{"formula": "LaPtAuAl5", "sg": "Imm2", "case": "Lu substituting for La, 1 in 4", "xc": "r2SCAN", "electronic DOS in a window of about ±0.4 eV centered on the Fermi energy [states/eV per atom]": 0.291}
{"formula": "tetragonal La2Au3Al4Ge", "sg": "P-4m2", "xc": "r2SCAN", "electronic DOS in a window of about ±0.4 eV centered on the Fermi energy [states/eV per atom]": 0.378}
{"formula": "tetragonal Fe2B", "sg": "I4/mcm", "xc": "HSE06", "electronic DOS in a window of about ±0.4 eV centered on the Fermi energy [states/eV per atom]": 0.301, "spin polarisation near the Fermi level [%]": -19.04, "highest spin moment of any atom [μ_B]": 2.817, "experiment": "ordered moment = 1.9 μB (tetragonal CuAl2-type, for Fe)"}
{"formula": "Chevrel phase CaMo6S8", "case": "P substituting for S (P_S) (next to 1 Ca and 3 Mo), on 1 of 16 sublattice sites", "xc": "HSE06", "electronic DOS in a window of about ±0.4 eV centered on the Fermi energy [states/eV per atom]": 0.343}